Simulation summary

Within r²SCAN+D3(BJ), In4Sb3As [P-43m] is found to have a computed electronic gap between occupied and empty levels of 0.000 eV.

CsRbGe2Cl6 [Pm] was studied in DFT-r2SCAN (remark: doubtful), where its harmonic mean of the directional hole effective masses equals 2.441 mₑ.

Experiment gives InSe (P-6m2) an optical gap of 2.84 eV (film, 1 layer, 300 K, photoluminescence). A two-dimensional (2D) nanosheet of ε-InSe [P6̄m2] (1 layer) was studied in DFT-HSE06, where its computed minimum vertical band gap equals 2.513 eV.

A neutral O monovacancy (site 2 of 2) in ordered Ge₀.₅Si₀.₅O₂ [C222₁] (24-atom cell) was studied in PBEsol+D3, where its computed maximum gap around the Fermi energy equals 4.562 eV and its computed electronic gap between occupied and empty levels equals 4.562 eV.

Li2GaPTe [P4/mmm] was studied in DFT-PBEsol, where its unit cell dimension a equals 3.569 Å and its lattice parameter c equals 7.692 Å.

Within r²SCAN+rVV10, I substituting for Se (next to 3 W) in TaWS2Se2 [P3m1] (1 in 8) is found to have a unit cell dimension a of 3.325 Å, a lattice parameter c of 12.61 Å, an average distance from the dopant site to its 3 nearest neighbors of 2.759 Å and a relative change in mean atomic volume of 0.027 %.

Within DFT (LDA), the As₂Ga₅P₂Sb(112̄0) surface [R3m] (4.1 Å film) is found to have a valence band maximum below the vacuum level of 5.42 eV.

Within DFT-HSE06, the MoSi₆W₂(0 0 1) surface [C222] (6.6 Å film) is found to have a workfunction of 4.36 eV.

Within DFT-PBE, a Zn substitutional on Li in Cl₈Li₆Ni [Fm3̄m] (16.7% Zn) is found to have an average distance from the dopant site to its 6 nearest neighbors of 2.678 Å and a relative change in mean atomic volume of 17.59 %.

When S2W (P63/mmc) is measured, a = 3.18 Å (tungstenite) and the density is 7.75 g/cm³ (2H). Within rev-vdW-DF2, 2H-S₂W is found to have a unit cell dimension a of 3.172 Å, a lattice parameter c of 12.40 Å, a mass density of 7.620 g/cm³, a mean nearest-neighbor separation of 2.417 Å and an average layer-to-layer distance of 6.203 Å.

Measurements on bulk InN (zincblende, F-43m) find a band gap of 0.61 eV (direct). the InN(1 1 0) surface [F4̄3m] (10.7 Å film) was studied in DFT-HSE06, where its computed VBM–CBM gap equals 1.01 eV.

the AlAsGa₄P₄(1 0 0) surface [Imm2] (7.8 Å film) was studied in PBE+D3(BJ) (remark: doubtful: it includes the strain energy of another functional's geometry), where its surface energy γ equals 1.01 J m⁻².

Within SCAN, ordered W₀.₅Mo₀.₅O₃ [Pm] (remark: doubtful: it includes the strain energy of another functional's geometry) is found to have an E_form of -2.15 eV/atom.

A neutral B-on-C antisite in LaB2C2 [C2/m] (30-atom cell) was studied in DFT-PBE, where its electronic density of states near the Fermi level (within about 0.4 eV) equals 0.174 states/eV per atom.

Ag₃CuOS [R3m] was studied in DFT-PBE, where its atomic volume equals 20.6 Å3/atom.

Within DFT-HSE06, the Ge(0 0 1) surface [P4₃2₁2] (9.0 Å film, hydrogen-capped) is found to have a conduction band minimum below the vacuum level of 3.55 eV.